| Formula | Space group | Theory | Refractive index | Linear birefringence | experiment |
|---|---|---|---|---|---|
| bismuth titanium oxide (Bi2Ti3O9) | Cc, No. 9 | r2SCANh, of the electrons alone, at long wavelengths | 2.413 | 0.115 | - |
| scandium tantalum oxide (ScTaO4) | I4_1/a, No. 88 | r2SCANh, of the electrons alone, at long wavelengths | 2.138 | 0.115 | - |
| VBO4 | I-4 | PBEsol, of the electrons alone, at long wavelengths | 1.880 | 0.002 | - |
| Rb2HfO3 | P21 | r2SCAN0, of the electrons alone, at long wavelengths | 1.607 | 0.012 | - |
| Gd2W3O12 | P213 | HSE06, of the electrons alone, at long wavelengths | 1.572 | 0.000 | - |
| Na9Li3Fe6(PO4)8 | R3, No. 146 | HSE06, on the structure from r2SCAN+U, of the electrons alone, at long wavelengths | 1.580 | 0.001 | - |
| CaCoTi2O6 | P42/nmc | PBEsol+U, on the structure from r2SCAN+U, of the electrons alone, at long wavelengths | 2.653 | 0.048 | - |
| Cs4OF2 | Cmmm, No. 65 | r2SCAN, of the electrons alone, at long wavelengths | 1.769 | 0.045 | - |
| K2Hf3O6(O2) | P-1 | r2SCAN0, of the electrons alone, at long wavelengths | 1.713 | 0.222 | - |
| manganese titanium oxide (Mn7Ti2O18) | C2/m, No. 12 | PBEsol+U, of the electrons alone, at long wavelengths | 2.973 | 0.564 | - |
| La2O2(O2) | Immm, No. 71 | r2SCAN, of the electrons alone, at long wavelengths | 1.944 | 0.097 | - |
| tungsten selenide (WSe2) | P6_3/mmc, No. 194 | HSE06+D3, of the electrons alone, at long wavelengths | 3.494 | 1.005 | refractive index 4.5 (at 589 nm, only one index listed), size of the birefringence 1.34 (layered, uniaxial, at 1550 nm, optically negative, spectroscopic ellipsometry) |